formula; symmetry; system; lab value; theory; remark; result
GdFePt; Imma; -; -; PET-OMat-S (machine-learned potential); -; lowest optical phonon at the zone centre (negative if imaginary) 85.81 cm⁻¹
In2Ga2SeTe3; Fmm2, no. 42; at 4.5 GPa; -; GGA-PBE; -; "lattice constant a 6.539 Å; lattice constant b 11.27 Å; lattice constant c 11.38 Å; density 6.582 g/cm³; mean distance to the nearest neighbour 2.733 Å; shortest distance from Ga to its first shell of neighbours 2.453 Å"
WTiO4; Cmmm, no. 65; biaxial ε_∥ = -1%, (010) plane; -; GGA-PBE; -; volume 10.9 Å³ per atom
Li2CuClBr2; P3m1, no. 156; -; -; GGA-PBE; -; calculated band gap 1.80 eV
Zr3Sc5Si8; C2, no. 5; -; -; vdW-DF-cx; -; density of states within about 0.4 eV of the Fermi level 0.487 states/eV per atom
MnCuCd2; P4/mmm, no. 123; biaxial ε_∥ = -1.2%, (001) plane; -; GGA-PBE; -; "lattice constant a 3.058 Å; lattice constant c 7.363 Å; density 8.277 g/cm³; mean distance to the nearest neighbour 2.811 Å; shortest distance from Mn to its first shell of neighbours 2.900 Å; longest distance from Mn to its first shell of neighbours 3.058 Å"
NaLiBi2O6; R3, no. 146; -; -; GGA-PBE; -; "density 6.888 g/cm³; mean distance to the nearest neighbour 2.140 Å; lattice constant a 5.596 Å; lattice constant c 14.50 Å; mean distance from the Bi site to its 3 nearest neighbours 2.120 Å"
MnCoPtNi; Pmmm, no. 47; biaxial ε_∥ = +1.5%, (001) plane; -; GGA-PBEsol; -; longest distance from Pt to its first shell of neighbours 2.583 Å
CoB; Pnma, no. 62; -; a = 5.243, b = 3.037, c = 3.948 Å (diffraction, on the paper's own axes), density 7.25 g/cm³ (single crystal, 291 K, specific gravity); r²SCAN; -; "lattice constant a 5.116 Å; lattice constant b 3.044 Å; lattice constant c 3.886 Å; density 7.654 g/cm³; mean distance to the nearest neighbour 1.951 Å; shortest distance from B to its first shell of neighbours 1.837 Å"
Pt2GeSi; Pmc2_1, no. 26; [100], [001] shear strain component = +0.75%; -; MACE-MPA-0 (machine-learned potential); -; "energy relative to the unstrained cell 0.130 meV/atom; shear stress 0.344 GPa"
NbSiC2; R3m; -; -; DFT-LDA; -; "density of states within about 0.2 eV of the Fermi level 0.472 states/eV per atom; mean Fermi velocity 3.333 10⁵ m/s"
Sn3ZnO4; Fmm2, no. 42; -; -; SevenNet-0+D3(BJ) (machine-learned potential); doubtful: it relaxed to a cell whose proportions differ from the given one's by over 8%; formation energy -1.31 eV per atom
Sn2CGe; Pm; -; -; r²SCAN; doubtful; density of states within about 0.2 eV of the Fermi level 0.347 states/eV per atom
SiGe3C4; P-43m, no. 215; +3% biaxial strain parallel to (111), zero out-of-plane strain; -; GGA-PBEsol; without LO-TO splitting; highest zone-center phonon 733 cm⁻¹
Al2PAs; P3m1, no. 156; biaxial ε_∥ = +3.6%, (0001) plane; -; r2SCAN+D3(BJ); -; volume 22.7 Å³ per atom
CdZnSSe; P3m1, no. 156; -; -; Stillinger-Weber (force field); -; volume 23.6 Å³ per atom